Formula & Symmetry & System & observed & Theory & Remark & Result \\
\hline
α-Hf(0001) slab & - & 12.6 Å thin film & Hf (P63/mmc): work function 3.9 eV (commercially pure, 0.2-3% Zr) & DFT-PBE & - & workfunction 4.39 eV \\
orthorhombic TiSiO₄ & Pnc2, orthorhombic & neutral Ti-site vacancy, 24-atom cell, chemical potentials of the pure elements & - & revPBE & doubtful: it includes the strain energy of another functional's geometry & E_form 13.72 eV \\
CuPt-ordered Ga₀.₅Al₀.₅As & - & Ge at the As position (next to 3 Al and 1 Ga), 1 out of 14 & - & DFT (LDA) & - & a-axis length 3.975 angstrom; lattice parameter c 19.60 angstrom; average distance from the impurity site to the 4 nearest atoms 2.410 angstrom; relative change in volume per atom 0.228 % \\
β-Li₃PO₄ & Pmn2₁, orthorhombic & - & Li3PO4 (Pnma): optical gap 8.16 eV (single crystal, 293 K, optical absorption edge at K = 100 cm-1) & HSE06@PBE & - & calculated bandgap 7.69 eV \\
monoclinic SnHfS₂Se₂ & P2/m, monoclinic & sheet, thickness of 2 layers & - & r2SCAN+D3(BJ) & - & calculated direct gap E_g,dir 1.087 eV \\
rhombohedral Co-Pd compound CoPd(112̄0) slab & R3̄m, rhombohedral & 8.0 Å thin film & - & DFT (LDA) & - & near-Fermi-level density of states (DOS, window half-width ≈ 0.2 eV) 1.343 states/eV per atom; spin polarization near the Fermi level -75.06 %; max. atomic spin moment m_s 2.050 μ_B \\
orthorhombic Fe-Pt-Ni compound Fe₂PtNi₉ & Cmmm, orthorhombic & - & - & DFT-PBEsol & doubtful & near-Fermi-level density of states (DOS, window half-width ≈ 0.4 eV) 1.091 states/eV per atom \\
orthorhombic platinum palladium nickel silicide PtPd₂Ni₃Si₃(010) slab & Amm2, orthorhombic & 10.5 Å thin film & - & DFT-PBEsol & - & surface energy 2.01 J/m2 \\